Computed values

[PBE] rhombohedral BaTiO3 (#160): atomic volume = 13.4 Å³ per atom; vs experiment: volume 12.84 Å³/atom (diffraction)
[PBEsol] HfZr2N3 (#139), (100) in-plane biaxial strain of -2%: atomic volume = 11.3 Å³ per atom